DFT results

Within rigid-ion Morse (force field), Zn2TiSnO6 in R3 is found to have a V/N of 10.8 Å3/atom.

Within DFT (r2SCAN), rhombohedral barium titanate (-1.5% uniaxial deformation along [0001]) is found to have a V/N of 12.9 Å3/atom. Measurements on unstrained BaTiO3 (R3m) find a volume of 12.84 Å³/atom (diffraction).

Within DFT-LDA, Hf3TiO8 in Cmmm is found to have a V/N of 11.5 Å3/atom.

monoclinic Hf1 Pt3 Si4 in Pm, #6 (+2.4% uniaxial deformation along [100]) was studied in DFT (PBE), where its V/N equals 16.5 Å3/atom.

Within PET-OMat-S (machine-learned potential), hexagonal Ge1 Si1 in P63/mmc, #194 (+1.2% uniaxial deformation along [11-20]) is found to have a V/N of 22.1 Å3/atom.

trigonal Ge2 Pb1 Si1 in P3m1, #156 was studied in PET-MAD-S 1.6 (machine-learned potential), where its V/N equals 26.4 Å3/atom.

cubic B1 Co2 Fe4 Mo6 in Fd-3m, #227 was studied in DFT (PBE), where its V/N equals 12.5 Å3/atom.

rhombohedral In1 N4 Sc3 in R-3m, #166 was studied in DFT (PBEsol), where its V/N equals 11.5 Å3/atom.

orthorhombic C4 Si3 Sn1 in Amm2, #38 was studied in PET-MAD-S 1.6 (machine-learned potential), where its V/N equals 11.7 Å3/atom.

cubic perovskite calcium titanate (relaxed from Pm-3m) was studied in DFT (PBE), where its V/N equals 11.7 Å3/atom. When CaTiO3 (Pnma) is measured, the volume is 11.18 Å³/atom (diffraction).

zinc-blende ZnS in F-43m, #216 was studied in DFT (r2SCAN), where its V/N equals 19.4 Å3/atom. Experiment gives it a volume of 19.09 Å³/atom (diffraction).

Within DFT (r2SCAN), orthorhombic Ge2 Ni1 Pd1 in Pmc21, #26 (-1.5% isotropic strain within the (001) plane) is found to have a V/N of 14.5 Å3/atom.

trigonal Mg1 O3 Zn2 in P-3m1, #164 was studied in SevenNet-l3i5 (machine-learned potential), where its V/N equals 10.0 Å3/atom.

orthorhombic Al1 B6 N7 in Fmm2, #42 (at a pressure of 2 GPa) was studied in GFN1-xTB (tight binding), where its V/N equals 9.2 Å3/atom.

Within rSCAN, trigonal tellurium in P3121, #152 is found to have a V/N of 35.8 Å3/atom. Measurements on it find a volume of 34.00 Å³/atom (diffraction).

CaHgGeSb2 in P-6m2 was studied in DFT (r2SCAN), where its V/N equals 30.8 Å3/atom.